[PET-MAD-S 1.6 (machine-learned potential)] trigonal K2TiN2 (P-3m1, trigonal) (remark: without LO-TO splitting): maximum zone-center phonon frequency (no LO-TO splitting) = 596 1/cm
[MS-B86bl] orthorhombic lanthanum ferrite (Pnma, orthorhombic) (remark: doubtful: it includes the strain energy of another functional's geometry): E_form = -2.33 eV per atom; vs experiment: formation enthalpy -1374 kJ/mol, or -2.848 eV/atom (298 K)
[DFT (PBEsol)] Hf6Sn2As (P-62m) (remark: without LO-TO splitting): maximum zone-center phonon frequency (no LO-TO splitting) = 270 1/cm
[hybrid DFT (HSE06)] tetragonal MoRu3Si2 (P4/mmm, tetragonal) (remark: doubtful: it includes the strain energy of another functional's geometry): E_form = -0.61 eV per atom
[hybrid DFT (HSE06)] huanzalaite (magnesium tungstate): theoretical min. direct gap = 4.976 eV; vs experiment: optical gap 4.17 eV (at an unstated temperature, by ultraviolet–visible spectroscopy, on a sample made by solid-state reaction)
[EAM (force field)] orthorhombic Ni2Pt7 (Fmmm, orthorhombic): Hill shear modulus = 70.20 GPa, Young's modulus (Voigt–Reuss–Hill average) = 193.3 GPa, isotropic Poisson ratio (VRH) = 0.377, polycrystalline longitudinal sound velocity = 4.268 km s⁻¹, transverse sound velocity vt of the polycrystalline aggregate = 1.897 km s⁻¹, elastic Debye temperature θD = 264.2 K
[PBEsol+DMFT] tetragonal Hf4MoCN4 (I4mm, tetragonal): theoretical electronic band gap = 0.00 eV
[PBEsol+DMFT] tetragonal CoPt6In (P4/mmm, tetragonal), -1% biaxial strain in the (001) plane (remark: not the ground state): theoretical electronic band gap = 0.00 eV
[WC] orthorhombic RhNiCuAl (Pmmm, orthorhombic): theoretical electronic band gap = 0.00 eV
[DFT (PBEsol)] Sr2CoGa2O6 (C2/m): volume per atom = 13.5 Å^3/atom
[GAM] tetragonal Nb2Co2In (P4/mbm, tetragonal), -1.5% uniaxial strain along [100]: volume per atom = 15.4 Å^3/atom
[DFT (PBEsol)] delafossite YCuO2 (R-3m, rhombohedral): Hill shear modulus = 35.56 GPa, Young's modulus (Voigt–Reuss–Hill average) = 97.63 GPa, stiffness matrix element C11 = 189.6 GPa, stiffness matrix element C12 = 68.97 GPa, stiffness matrix element C13 = 95.39 GPa
[DFT (PBEsol)] orthorhombic K2Li4SbAs (Pmm2, orthorhombic), +0.75% biaxial strain in the (001) plane: volume per atom = 25.2 Å^3/atom
[SCAN+rVV10] orthorhombic MnCo3Pd (Imm2, orthorhombic) (remark: doubtful: the result may owe much to the strain of another method's geometry): net magnetic moment μ = 1.80 Bohr magnetons per atom
[WC] cubic zinc oxide (Pm-3m, cubic): density of states within about 0.2 eV of the Fermi energy = 0.275 states/eV per atom, average electron speed at the Fermi level = 1.471 10⁵ m/s
[DFT (r2SCAN)] CaVF5 (Immm) (remark: not the ground state): density ρ = 2.957 g/cm^3, nearest-neighbor distance averaged over all atoms = 1.965 Å, a = 3.877 Å, lattice parameter b = 6.570 Å, cell parameter along the c axis = 8.203 Å, mean V-site bond distance (CN = 6) = 1.932 Å
[hybrid DFT (HSE06)] trigonal Be3Hg3SeTe5 (P3m1, trigonal), +2% uniaxial strain along [0001], other dimensions held: theoretical min. direct gap = 0.245 eV
[DFT (PBEsol)] V2O5 (Pbam), +1.5% shear strain between [010] and [001] (remark: doubtful: it relaxed to a cell whose proportions differ from the given one's by over 8%): average electron effective mass = 0.89 m0
[DD-RSH-CAM] monoclinic C4H6S2 (P2_1/c, monoclinic): theoretical electronic band gap = 4.30 eV
[PET-OMat-S (machine-learned potential)] trigonal In6GaAlN8 (P3m1, trigonal), +1.2% biaxial strain in the (0001) plane: elastic strain energy = 3.482 meV per atom, average in-plane stress (σxx + σyy)/2 (tensile > 0) = 3.109 GPa
[BLYP] trigonal YGeTaO6 (P-31m, trigonal) (remark: doubtful): directional harmonic mean hole mass ⟨1/mh*⟩⁻¹ = 4.367 m0
[LAK] orthorhombic Sn2PbSi5 (Cmm2, orthorhombic): density of states within about 0.2 eV of the Fermi energy = 0.024 states/eV per atom
[SevenNet-l3i5+D3(BJ) (machine-learned potential)] Hf2Te3SCl4 (Cm): volume per atom = 26.4 Å^3/atom
[BLYP] hexagonal NbCu2 (P6/mmm, hexagonal): volume per atom = 14.2 Å^3/atom